DFT results

When the (11-20) surface plane of rhombohedral NiPd (R-3m) (8.0 Å film) is calculated with PBE, the near-Fermi-level density of states (DOS, window half-width ≈ 0.2 eV) is 1.596 states/eV per atom, the spin polarization around the Fermi energy is -80.63 % and the highest spin magnetic moment among all atomic sites is 0.937 μ_B.
When the (001) surface plane of monoclinic Bi2Ni (C2/m) (10.9 Å film) is calculated with PBEsol (remark: doubtful: it includes the strain energy of another functional's geometry), the surface energy σ is 0.36 J m-2.
We ran r2SCAN on the (100) surface of SnSi2Ge3 (Pmn21) (6.1 Å film, hydrogen-capped) and found that its CBM depth below vacuum is 3.16 eV.
We ran PBE on the (11-20) surface of Au3AgIn (P3m1) (4.6 Å film) and found that its mean nearest-neighbour distance is 2.799 Å, its geometric slab thickness excluding atomic radii is 2.788 Å and its minimum atomic pair distance r_min is 2.779 Å.
When zinc blende ZnTe is calculated with PBE, the calculated largest spacing between adjacent energy levels near the Fermi level is 1.272 eV and the calculated energy separation between the highest filled and lowest empty states is 1.272 eV. Experimentally, it has a band gap of 2.39 eV (2 K).
We ran PBEsol on orthorhombic NiPtSi2 (Pmc21) and found that its lattice parameter a is 3.450 Å, its lattice parameter b is 5.771 Å, its cell length c is 5.344 Å, its ρ is 9.673 g/cm³, its mean nearest-neighbour distance is 2.316 Å and its minimum atomic pair distance r_min is 2.295 Å.
We ran PBE on the (001) surface plane of cubic MgF2 (Pa-3) (5.0 Å film) and found that its surface energy σ is 0.66 J m-2.
We ran PBEsol on the (100) surface plane of tetragonal VTiO4 (P-421m) (6.8 Å film) and found that its mean nearest-neighbour distance is 1.819 Å, its geometric slab thickness excluding atomic radii is 6.453 Å and its minimum atomic pair distance r_min is 1.740 Å.
When the neutral V_In defect (next to 4 P) in orthorhombic In6P5As (C222) (24-atom cell, from the pure elements) is calculated with r2SCAN, the formation energy E_f is 4.70 eV.
We ran HSE06@PBE on a two-dimensional structure of rhombohedral SnZnBr6 (R3) (2 layers) and found that its VBM depth below vacuum is 7.93 eV.
When the (11-20) surface plane of hexagonal ordered Hf0.5Zr0.5N (P-6m2) (9.4 Å film) is calculated with revPBE, the vacuum work function is 3.12 eV.
We ran PBE on the (11-20) surface of PdInSn2 (P-3m1) (6.7 Å film) and found that its vacuum work function is 4.29 eV.
When a (110)-oriented slab of SnZrS4 (about 8 Å thick ({100} on the underlying cubic axes), with Se for the outermost S) is calculated with HSE06@PBE, the CBM depth below vacuum is 4.94 eV.
We ran PBE on trigonal MgGeN2 (P3m1) (remark: without LO-TO splitting) and found that its ω_max(Γ) is 808 cm^-1.
When the (100) surface of Ge2Si (Pmn21) (7.8 Å film, hydrogen-capped) is calculated with HSE06, the calculated direct band gap is 1.918 eV.
When a (11-20) film of Rh (about 8 Å thick, with Co for the outermost Rh) is calculated with PBE, the spin polarization around the Fermi energy is -24.97 % and the highest spin magnetic moment among all atomic sites is 2.184 μ_B.